Computed values

1. corundum-type Mg₄Nb₂O₉: HSE06 calculated band gap 5.3 eV
2. BiInTa₂O₈ [P2/c]: r²SCAN+rVV10 with the gap of HSE06, with independent particles film's extinction coefficient k at 633 nm 0.00, film's refractive index n at 633 nm 2.26
3. LaSc2O4 [Cmcm]: r2SCAN density 5.46 g/cm³, energy above competing phases 71 meV/atom, cohesive energy 6.92 eV/atom, states at Fermi level 0.20 per eV per atom
4. rock salt SrPo: r2SCAN volume 40 Å³/atom; vs experimental value: volume 39.23 Å³/atom (diffraction)
5. Hf3Co8Ga [R3m]: r2SCAN formation energy -0.3 eV/atom
6. MgGa2SnN4 [Pmn21], temperature: 300: r2SCAN lattice thermal conductivity in its best direction at 300 K by the Boltzmann equation in r2SCAN 62.62 W/(m K), mean lattice thermal conductivity with one isotope of each element at 300 K by the Boltzmann equation in r2SCAN 64.25 W/(m K), share of the heat-carrying phonons' scattering that is by four-phonon collisions at 300 K by the Boltzmann equation in r2SCAN 2.5 %, free path beyond which half of the heat is carried at 300 K by the Boltzmann equation in r2SCAN 418.7 nm, lattice thermal conductivity along a at 300 K by the Boltzmann equation in r2SCAN 57.47 W/(m K), lattice thermal conductivity along b at 300 K by the Boltzmann equation in r2SCAN 56.80 W/(m K)
7. Ag₃Hg₂In₃Te₈ [P4̄]: G0W0 from r²SCAN (with r²SCAN's spin-orbit coupling added) calculated least direct gap by G0W0 with spin-orbit coupling 0.39 eV, calculated excess of the least direct gap over the band gap by G0W0 with spin-orbit coupling 0.00 eV
8. K2Sb4S7 [C2/c]: r²SCAN+rVV10 bulk modulus 23 GPa
9. AlMoO3 [P21/m]: HSE06 calculated band gap 2.8 eV
10. Sc₃C₂ [R3̄m]: r²SCAN+rVV10 spin polarisation of the current, negative for the minority spin 0.00 %, root-mean-square Fermi velocity 3.16 10⁵ m/s, lowest plasma frequency of any direction 0.28 eV, resistivity times mean free path 38.7 10⁻¹⁶ Ω m², resistivity times mean free path, along the best axis 26.0 10⁻¹⁶ Ω m², plasma frequency along a 2.48 eV
11. Nd₄AsTe₃ [Cmmm], wavelength: 800, thickness: 10: PBEsol yellowness b* -7, chroma C* 8, share of sunlight that a flat surface absorbs 56 %, transmittance of daylight through a film 10 nm thick 58 %, width of the hyperbolic range of photon energy 0.00 eV, contrast of the reflectance between polarisations at 800 nm 12 points
12. Sn2TeI2 [R-3m]: HSE06+D3 formation energy -0.4 eV/atom
13. wolframite-type ScNbO₄: an optimally tuned hybrid with spin-orbit coupling calculated band gap 5.6 eV; vs experimental value: band gap 4.8 eV (monoclinic wolframite-type, powder, UV-vis diffuse reflectance)
14. SrSc₂Te₄ [Pnma]: r²SCANh calculated band gap 1.2 eV
15. TlSe-type In₀.₅Ga₀.₅Se: r²SCAN+rVV10, from the Fermi surface mean plasma frequency 0.44 eV
16. Ca3Al2P4 [C2/c]: PBEsol, with HSE06's band energies ambipolar mobility 53 cm²/(V s)
17. Sc₂In₄O₉ [P3̄c1]: r²SCAN+rVV10 density 6.23 g/cm³, energy above competing phases 38 meV/atom, cohesive energy 5.50 eV/atom
18. Cr2F5 [C2/c]: r2SCAN formation energy -2.9 eV/atom
19. Na₃Pd₂O₄ [Cmcm], gap: own: Meep, on r²SCAN mask's difference in best focus between two pitches 6.7 nm, contrast of the mask's dense lines 97.5 %
20. Cd₂Ge₃O₈ [C2/m]: AMSET (on r²SCAN's bands) mobility of electrons in the photodiode 194.1 cm²/(V s), mobility of holes in the photodiode 7.8 cm²/(V s)
21. Ce₂Ni₃ZnSi₄ [P4̄m2]: r2SCAN largest atomic moment 0.62 μB, magnetisation 0.00 T, size of the spin polarisation at Fermi level 0.00 %, lead of parallel spins over the best other order -6 meV per magnetic atom
22. defect chalcopyrite ZnGa₂Te₄: HSE06 calculated least direct gap 1.93 eV; vs experimental value: band gap 1.35 eV (defect chalcopyrite, 298 K, structure uncertain)
23. NaCrO₂ [P6₃/mmc]: r²SCAN+U formation energy -2.3 eV/atom; vs experimental value: NaCrO2 (hexagonal, R-3m): formation enthalpy -876.5 kJ/mol (298 K)
24. Nd₂RhCu [P2₁/m]: r2SCAN (remark: 4f moments left out) net magnetic moment 0.0 μB/atom